Computed values

Within r²SCAN, Al2 Ga1 In3 N6 [P3m1] (ε_biax = +2.4% in the (0001) plane) (remark: without LO-TO splitting) is found to have a highest zone-center phonon frequency of 787 cm⁻¹.

delafossite copper(I) gallium oxide [R-3m] (under biaxial strain of +1% in the (10-10) plane, other dimensions fixed) was studied in r²SCAN (remark: without LO-TO splitting), where its highest zone-center phonon frequency equals 700 cm⁻¹. As measured, unstrained CuGaO2 (rhombohedral delafossite, R-3m) has a highest zone-centre phonon of 729 cm⁻¹ (Raman spectroscopy).

Within HSE, CaHfSb [P4/nmm] (remark: without LO-TO splitting) is found to have a highest zone-center phonon frequency of 198 cm⁻¹.

Within HSE, Ca1 Cu2 S4 Si1 [I-42m] (+1.6% [100] uniaxial strain, lateral dimensions fixed) (remark: without LO-TO splitting) is found to have a highest zone-center phonon frequency of 516 cm⁻¹.

Cd1 Mg1 Se3 Te1 Zn2 [Cm] was studied in GGA-PBEsol (remark: without LO-TO splitting), where its highest zone-center phonon frequency equals 293 cm⁻¹.

Ge1 Ni2 Pd1 Pt1 Si1 [P4mm] (-1.6% strain applied along the [110] axis) was studied in MACE-MPA-0 (machine-learned potential) (remark: without LO-TO splitting), where its highest zone-center phonon frequency equals 393 cm⁻¹.

Within r²SCAN, Al1 Nb1 [Fd-3m] (fixed WAl cell) (remark: without LO-TO splitting) is found to have a highest zone-center phonon frequency of 369 cm⁻¹.

Al1 As2 B3 P2 [P3m1] (ε_biax = -1% in the (0001) plane) was studied in r²SCAN (remark: without LO-TO splitting), where its highest zone-center phonon frequency equals 742 cm⁻¹.

Cu1 In6 Ni2 Pd3 [R-3] (fixed Pd3CuAu2In6 cell) was studied in GGA-PBEsol (remark: without LO-TO splitting), where its highest zone-center phonon frequency equals 183 cm⁻¹.

Cs2 Pd2 Rb1 S4 Tl1 [Cm] ([001], [010] shear strain component = +3.38%) was studied in GGA-PBEsol (remark: without LO-TO splitting), where its highest zone-center phonon frequency equals 325 cm⁻¹.

Within HISS, scheelite calcium tungsten oxide ([110], [001] shear strain component = +1.12%) (remark: without LO-TO splitting) is found to have a highest zone-center phonon frequency of 979 cm⁻¹. When unstrained CaWO4 (I41/a) is measured, the highest zone-centre phonon is 911 cm⁻¹ (room-temperature Raman scattering).

Hg4 Se3 Te1 [R3m] was studied in GGA-PBEsol (remark: without LO-TO splitting), where its highest zone-center phonon frequency equals 172 cm⁻¹.